Simulation summary

Formula & Space group & System & Theory & Remark & Result & measured \\
\hline
WC-type MoN & - & - & optB86b-vdW & - & density of states within about 0.2 eV of the Fermi level 0.544 states/eV per atom; mean Fermi velocity 6.283 10⁵ m/s & - \\
Li2PdIn & F-43m, #216 & +1.5% axial strain in the [111] direction & PBEsol & - & volume 15.8 Å³ per atom & - \\
tetragonal SrRuO3 & I4/mcm, #140 & +2.4% biaxial strain parallel to (001), zero out-of-plane strain & PBE & - & mean distance to the nearest neighbour 2.141 Å; shortest distance from Sr to its first shell of neighbours 2.614 Å; longest distance from Sr to its first shell of neighbours 3.090 Å & - \\
NbMoN2 & P-3m1, #164 & (10-10) biaxial strain, ε = +2.4% & r2SCAN & - & volume 10.7 Å³ per atom & - \\
La11Ni4In9 & Cmmm, #65 & under +2.25% shear between [001] and [010] & MACE-MPA-0 (machine-learned potential) & - & energy relative to the unstrained cell 1.279 meV/atom; shear stress 0.661 GPa & - \\
ordered MgGe0.5Sn0.5O3 & Cc, #9 & (100) biaxial strain, ε = +1% & MACE-MPA-0 (machine-learned potential) & - & energy relative to the unstrained cell 1.179 meV/atom; mean in-plane stress, positive in tension 1.407 GPa & - \\
CrFe2 & Fmmm, #69 & - & MEAM (force field) & - & shear modulus (Hill average) 85.69 GPa; Young's modulus (Hill average) 222.7 GPa & - \\
CsOs2S6 & Fd-3m, #227 & - & PET-OMat-S (machine-learned potential) & - & volume 25.3 Å³ per atom & - \\
Cr4MnFeB4 & P4/m, #83 & - & PBEsol & - & density of states within about 0.2 eV of the Fermi level 0.769 states/eV per atom; spin polarisation near the Fermi level 2.17 %; largest spin moment on one atom 1.452 μB & - \\
YInAlN3 & Amm2, #38 & - & PET-OMat-S (machine-learned potential) & without LO-TO splitting & highest zone-center phonon 634 cm⁻¹ & - \\
cubic perovskite BaTiO3 & - & - & PBE & - & Poisson's ratio (Hill average) 0.230; longitudinal speed of sound in a polycrystal 7.172 km/s; transverse speed of sound in a polycrystal 4.246 km/s; elastic Debye temperature 593.6 K & BaTiO3 (P4mm): Poisson's ratio = 0.31 (polycrystal), longitudinal speed of sound = 5.5 km/s, transverse speed of sound = 3160 m/s (298 K, poled ceramic, constant D (piezoelectrically stiffened)) \\
TlGaTe2 & I4/mcm & -4.5% uniaxial strain along [001], other dimensions held & PBE & - & calculated smallest direct gap 0.386 eV & - \\